First-principles data

Q: What does PBEsol give for CuPdCo in P-3m1 (biaxially strained by +0.75% in the (0001) plane) (remark: doubtful)?
A: The mean in-plane stress σ∥ (positive = tensile) is 2.581 GPa.

Task: estimate the PET-OMat-S (machine-learned potential) result for Co2PtMn3Sb3 in P3m1.
Answer: heat of formation -0.19 eV/atom

Q: What does WC give for fluorite-type NbH2 in Fm-3m?
A: The density of electronic states g(E) within roughly 0.2 eV on either side of the Fermi level is 0.332 states/eV per atom and the avg. Fermi velocity vF is 5.434 10⁵ m/s.

Q: What does PBEsol give for NiPdGe2 in P2_1/m?
A: The calculated density is 8.879 g/cc, the avg. NN distance rNN is 2.387 angstrom, the unit cell dimension a is 5.521 angstrom, the cell parameter along the b axis is 3.509 angstrom, the c lattice constant is 5.992 angstrom and the lattice parameter β (conventional cell) is 90.29 degrees.

Q: What does PBE+D3(BJ) give for MoTaS4 in P-3m1?
A: The unit cell dimension a is 3.227 angstrom, the c lattice constant is 24.02 angstrom, the calculated density is 6.210 g/cc and the avg. NN distance rNN is 2.433 angstrom.

Q: What does PBE give for MgZn5S6 in P3m1 (remark: doubtful: it includes the strain energy of another functional's geometry)?
A: The heat of formation is -0.90 eV/atom.

Task: estimate the r2SCAN+SOC result for MoW in Imma (initial structure: Imma).
Answer: density of electronic states g(E) within roughly 0.2 eV on either side of the Fermi level 0.459 states/eV per atom and avg. Fermi velocity vF 7.679 10⁵ m/s

Task: estimate the LDA result for rock-salt ZrC in Fm-3m (at 10 GPa) (remark: without LO-TO splitting).
Answer: highest optical phonon frequency at Γ 482 cm-1
In the lab, ZrC (Fm-3m) at ambient pressure shows a zone-centre TO phonon of 13 THz (zone-centre optical mode, TO and LO not distinguished).

Q: What does PBE give for T′-CuPr2O4 in I4/mmm ((001) plane strained biaxially by +1%, remaining dimensions unchanged)?
A: The net magnetic moment μ is 0.50 Bohr magnetons per atom.

Q: What does GLLB-SC give for Ge4SSe3 in Pm (biaxially strained by +1% in the (001) plane)?
A: The orientationally averaged effective hole mass (harmonic average) is 0.534 m_0.

Q: What does PBE give for GeSi7 in P-4m2?
A: The unit cell dimension a is 3.897 angstrom, the c lattice constant is 11.01 angstrom, the calculated density is 2.675 g/cc, the avg. NN distance rNN is 2.380 angstrom, the minimum first-shell coordination distance d_min of Si is 2.373 angstrom and the distance from silicon to the furthest atom in its first coordination sphere is 2.414 angstrom.

Task: estimate the PBE+D3 result for LiAsSe2 in C2/m (initial space group P-1).
Answer: heat of formation -0.59 eV/atom

Q: What does PBEsol give for Pb2InLiO6 in Pmm2?
A: The heat of formation is -1.10 eV/atom.

Q: What does r2SCAN+D3(BJ) give for TiSn2S3Se3 in P3m1 (-1.6% biaxial strain in the (0001) plane)?
A: The calculated Eg is 0.00 eV.

Q: What does PBE+D3(BJ) give for demicheleite-(Br) (BiSBr) (biaxially strained by -3% in the (100) plane)?
A: The minimum optical phonon frequency ω_min at the Γ point (imaginary modes negative) is 28.30 cm-1, the direction-averaged optical dielectric constant is 9.063 and the long-wavelength refractive index n∞ averaged over polarisation directions is 3.011.

Task: estimate the PBE0 result for Sn2SrPbO6 in I-42m.
Answer: calculated Eg 3.27 eV

Q: What does SevenNet-l3i5 (machine-learned potential) give for Hf4CdSnC2 in P-6m2?
A: The bulk modulus is 111 GPa.

Q: What does PBE give for L21 InMnNi2?
A: The density of electronic states g(E) within roughly 0.2 eV on either side of the Fermi level is 0.691 states/eV per atom, the avg. Fermi velocity vF is 4.628 10⁵ m/s, the spin polarization ratio near the Fermi energy is -34.58 % and the largest on-site spin moment is 3.465 μ_B.
Measurements on it find an ordered moment of 3.7 μB (for Mn, 15 K, XMCD).

Task: estimate the HSE06 result for RuCoNa2O4 in C2/m (biaxially strained by +2.4% in the (100) plane).
Answer: largest on-site spin moment 2.662 μ_B

Q: What does PBEsol give for a 2D sheet of Pb2SSe (uniaxial ΔL/L0 = -1% along the in-plane direction orthogonal to a shortest lattice vector) (remark: doubtful)?
A: The E_vac − E_VBM is 4.23 eV.

Task: estimate the LDA result for Li2SbPO6 in R-3.
Answer: atomic volume 8.6 Å³/atom

Task: estimate the r2SCAN result for Zn3Hg3SeTe5 in P3m1.
Answer: unit cell dimension a 4.420 angstrom, c lattice constant 21.96 angstrom, calculated density 6.769 g/cc, avg. NN distance rNN 2.677 angstrom, minimum first-shell coordination distance d_min of Hg 2.665 angstrom and distance from mercury to the furthest atom in its first coordination sphere 2.809 angstrom

Task: estimate the LDA result for MnNiSb2S6 in C2.
Answer: calculated Eg 0.00 eV

Task: estimate the PBEsol result for ZrO2 in P42/nmc (+2% biaxial strain in the (110) plane, other dimensions held).
Answer: ε(0) 110.5
Experimentally, unstrained ZrO2 (tetragonal, P42/nmc) has a static permittivity of 26 (ceramic, 298 K, at 100 kHz).